{"compound": "In4P3N", "space_group": "P-43m", "method": "GFN1-xTB (tight binding)", "mean atomic volume [Å3/atom]": 24.2}
{"compound": "ZrSnSe4", "system": "sheet, +1.5% biaxial strain in its plane", "method": "DFT-PBEsol", "work function Φ [eV]": 6.10}
{"compound": "SnO2", "space_group": "I-4, tetragonal", "method": "MACE-MPA-0 (machine-learned potential)", "mean atomic volume [Å3/atom]": 24.5, "experiment": "SnO2 (P42/mnm): volume = 11.91 Å³/atom (diffraction)"}
{"compound": "sillimanite (Al2SiO5)", "method": "DFT-r2SCAN", "harmonic average of the effective mass of holes over crystal directions [m_e]": 2.481}
{"compound": "HfTaSnS6", "space_group": "P3m1, trigonal", "system": "at 3 GPa", "method": "PBE+SOC", "calculated energy gap [eV]": 0.00}
{"compound": "Li4PCl", "space_group": "R-3m, rhombohedral", "method": "WC", "remark": "doubtful", "harmonic average of the effective mass of holes over crystal directions [m_e]": 0.477}
{"compound": "SrCd2As2", "space_group": "P-3m1", "system": "+2% uniaxial strain along [1-100]", "method": "DFT-PBEsol", "lowest zone-center optical phonon frequency (negative if imaginary) [1/cm]": 59.47}
{"compound": "Ba2CoCuO6", "space_group": "P-3m1, trigonal", "system": "-1.5% uniaxial strain along [0001]", "method": "CHGNet 0.3.0 (machine-learned potential)", "strain-induced change in total energy [meV per atom]": 1.091, "uniaxial tensile stress (negative in compression) [GPa]": -1.398}
{"compound": "PbSiC2", "space_group": "P3m1", "system": "-1.5% biaxial strain in the (10-10) plane", "method": "DFT-PBE", "remark": "without LO-TO splitting", "ω_max(Γ) [1/cm]": 807}
{"compound": "LaTa3O9", "space_group": "C2/m, monoclinic", "system": "+1% uniaxial strain along [010]", "method": "DFT-PBEsol", "mean atomic volume [Å3/atom]": 14.1, "experiment": "unstrained LaTa3O9 (Pnma): volume = 12.11 Å³/atom (diffraction)"}
{"compound": "GdY2Ni3Ga", "space_group": "Cmcm, orthorhombic", "method": "PBE+U", "formation energy per atom [eV per atom]": -0.51}
{"compound": "wurtzite ZnO", "space_group": "P63mc, hexagonal", "method": "HSE06@PBE", "calculated energy gap [eV]": 2.47, "experiment": "band gap = 3.35 eV (wurtzite, 300 K, direct)"}